Simulation summary

LiAgS (Pmn21) by vdW-DF-C09 => mean atomic volume 17.6 Å³ per atom
Ga2Al3P4As (Imm2), +2.4% biaxial strain in the (010) plane by HISS => theoretical energy gap 2.34 eV
rhombohedral Au2Ag3 intermetallic (R-3m) by PET-MAD-S 1.6 (machine-learned potential) => formation energy from the elements -0.04 eV per atom
orthorhombic Cu3Co intermetallic (Pmmm) by PBEsol+SOC => theoretical energy gap 0.00 eV
trigonal ordered In0.5Al0.5Sb (P3m1), -0.75% biaxial strain in the (0001) plane by r2SCAN+rVV10 => mean atomic volume 31.6 Å³ per atom
orthorhombic Sn4SSe2Te (Cmmm) by LDA => lowest ω_opt(Γ) (< 0 if imaginary) -25.90 1/cm
orthorhombic SrCO3 (Ama2) by DD-r2SCANH => theoretical energy gap 8.50 eV
hexagonal V4InSiC2 (P-6m2), on the lattice of V4InGaC2 by HSE06 => theoretical energy gap 0.00 eV
orthorhombic nickel palladium oxide Ni2PdO4 (Cmmm) by r²SCAN => mean atomic volume 10.5 Å³ per atom
hexagonal CdHfZn4 intermetallic (P6/mmm) by r²SCAN => 300 K lattice-scattering resistivity in the basal plane 12.90 micro-ohm cm, c-axis electron-phonon resistivity at 300 K 10.02 micro-ohm cm, EPC constant λ 0.317, electron mean free path (EMFP) at 300 K 11.81 nm
Ba2SrCaS4 (P2/m) by r²SCAN => average distance from the S site to its 6 nearest neighbors 3.079 Å
orthorhombic ZrSn intermetallic (Cmcm) by HSE06 => DOS near EF (about ±0.2 eV) 0.379 states/eV per atom
monoclinic zirconium sulfide ZrS3 (P21/m), +1.5% uniaxial strain along [010] by HSE06+D3(BJ) => lowest ω_opt(Γ) (< 0 if imaginary) 86.01 1/cm
Cr5Pt (Cmmm) by PBEsol (remark: doubtful) => mean atomic volume 12.2 Å³ per atom
ZnIn3BiTe4 (P1) by PET-OMat-S+D3(BJ) (machine-learned potential) (remark: without LO-TO splitting) => highest phonon wavenumber at q = 0 (without LO–TO splitting) 186 1/cm
trigonal indium gallium aluminum arsenide In2GaAlAs4 (P3m1) by PBEsol0 => theoretical minimum direct band gap 1.175 eV
trigonal zirconium vanadium nitride ZrV5N6 (P-3m1) by r²SCAN => ρ 6.493 g cm⁻³, mean NN distance 2.073 Å, a 2.966 Å, c 14.44 Å, average distance from the V site to its 6 nearest neighbors 2.066 Å
rhombohedral cadmium tin bromide CdSnBr6 (R-3) by r²SCAN => lowest ω_opt(Γ) (< 0 if imaginary) 44.86 1/cm, direction-averaged optical dielectric constant 4.800, zero-frequency electronic refractive index (directional average) 2.191
triclinic scandium copper oxide Sc3CuO6 (P-1) by LDA (VWN) => theoretical minimum direct band gap 0.798 eV
orthorhombic Ga2B3P5 (Imm2) by r²SCAN => electron band mass 0.31 m_0
orthorhombic yttrium nickel silicide YNi4Si (Cmmm) by PBEsol => formation energy from the elements -0.64 eV per atom
rhombohedral rubidium platinum selenide RbPt2Se3 (R-3m) by PET-OMAD-S (machine-learned potential) => formation energy from the elements -0.63 eV per atom
MgSiO3 post-perovskite, +1% uniaxial strain along [010] by rigid-ion Morse (force field) => energy difference ΔE with respect to the unstrained lattice 0.932 meV/atom, σ_uniaxial (tensile > 0) 3.401 GPa
hexagonal W4SiC2P (P-6m2) by r²SCAN => ρ 13.29 g cm⁻³, mean NN distance 2.250 Å, a 3.170 Å, c 11.75 Å, average distance from the W site to its 3 nearest neighbors 2.142 Å
trigonal magnesium mercury zinc telluride Mg2HgZn3Te6 (P3m1) by r²SCAN => mean atomic volume 31.4 Å³ per atom
triclinic Na2CdSnSeS3 (P1) by r²SCAN => formation energy from the elements -0.95 eV per atom
Pt2AgZn (Pmm2) by PBEsol (remark: without LO-TO splitting) => highest phonon wavenumber at q = 0 (without LO–TO splitting) 192 1/cm
triclinic MgCdSn2P2As2 (P1), -1.5% uniaxial strain along [100] by PET-OMat-S (machine-learned potential) => mean atomic volume 27.3 Å³ per atom
cubic LiTaIrAl intermetallic (F-43m), +4.5% biaxial strain in the (001) plane, other dimensions held by r²SCAN => lowest ω_opt(Γ) (< 0 if imaginary) 133.4 1/cm, direction-averaged optical dielectric constant 19.26, zero-frequency electronic refractive index (directional average) 4.388
A15 Fe, +1.2% biaxial strain in the (001) plane by MACE-MPA-0 (machine-learned potential) (remark: without LO-TO splitting) => highest phonon wavenumber at q = 0 (without LO–TO splitting) 267 1/cm
hexagonal platinum boride Pt2B (P63/mmc), +2.25% biaxial strain in the (0001) plane by HISS+SOC (remark: doubtful) => energy difference ΔE with respect to the unstrained lattice 13.26 meV/atom
CuAu-ordered CuInTe2 (P-4m2) by r²SCAN => theoretical energy gap 0.31 eV [lab value: CuInTe2 (I-42d): band gap 1.06 eV]